Simulation summary

Crystal	Space group	System	lab value	Method	Result
ScWO6H3	P63	-	-	r2SCAN+rVV10	magnetization M 0.00 Bohr magnetons per atom
wolframite-type magnesium molybdate	P2/c	-	-	r²SCAN	stabilization energy due to electron self-trapping 0.29 eV; self-trapped electron level depth 0.97 eV
chromium tantalate	I41md	-	CrTaO4 (alloy, P42/mnm): band gap = 2.82 eV (UV-vis diffuse reflectance)	HSE06	calculated direct gap Eg^dir 4.03 eV; calculated band gap with SOC 3.99 eV
Be3ZnCdS5	P21	P-on-S substitution	-	the study of a defect (r2SCAN+rVV10, along one configuration coordinate)	width of the acceptor-related luminescence band at room temperature 0.37 eV; Huang–Rhys parameter S of the defect center 7.9
AlGa4Be3Si3BN12	Pc	-	-	r²SCAN	me* 0.41 m_0
Au3GaAl8	R3m	-	-	r²SCAN	E_form -0.30 eV atom⁻¹
Au4BaK2	R-3m	-	-	r2SCAN+rVV10	volume per atom 34.8 Å^3/atom
SnHgCu2TeSe3	Cm	H at an interstitial site	-	r2SCAN+rVV10, against HSE06's band edges	defect formation energy of interstitial hydrogen in the +1 charge state for EF at the top of the valence band 1.21 eV
Pd2Zr3Hf	Fmm2	-	-	r²SCAN	E_form -0.47 eV atom⁻¹
Ge2TeBr2 (0001)	R-3m	-	-	r2SCAN+rVV10	surface energy γ 0.11 J/m2
ZnFe4Sc	P63mc	-	-	r²SCAN	E_form -0.02 eV atom⁻¹
TlLaO3	P3m1	-	-	HSE06	calculated energy band gap 1.50 eV
CuPd	R-3m	-	CuPd (Pm-3m): volume = 13.34 Å³/atom (diffraction)	r²SCAN	volume per atom 13.4 Å^3/atom
calcium pyroantimonate	Fd-3m	-	volume = 12.27 Å³/atom (diffraction)	HSEsol	volume per atom 12.3 Å^3/atom
Mo6Mg3Rb2O16	P63/mmc	-	-	r²SCAN	mass density 5.09 g/cm^3; energy relative to competing phases 48 meV/atom; E_coh per atom 5.48 eV atom⁻¹
BiLu2O2 (102)	Amm2	-	-	r²SCAN	molecular H2 adsorption energy (DFT, r2SCAN) -0.13 eV
α-zirconium	-	dilute-limit Th incorporation	-	r²SCAN	ΔH_sol(Th on Zr site) 0.49 eV; enthalpy of solution of Th substituting for Zr at the solubility limit 0.49 eV; change in supercell volume on replacing one zirconium atom with thorium 7.9 Å3; Th_Zr–vacancy binding energy 0.31 eV
CuCsS	Cmcm	-	-	HSE06	calculated direct gap Eg^dir 2.68 eV; calculated band gap with SOC 2.67 eV
RuZr5Sb2	I4/mcm	-	-	r²SCAN	volume per atom 21.7 Å^3/atom
RhMo2	P21/m	-	-	r²SCAN	calculated energy band gap 0.00 eV
Zn11NiY	C2/m	-	-	r²SCAN	B0 100 GPa
Sn2KRbO3	R-3m	-	-	r²SCAN	E_form -1.57 eV atom⁻¹
Ac2AsP	R-3m	-	-	r2SCAN+rVV10	B0 69 GPa
MgTi2N3	P-3m1	-	-	PBEsol	volume per atom 9.5 Å^3/atom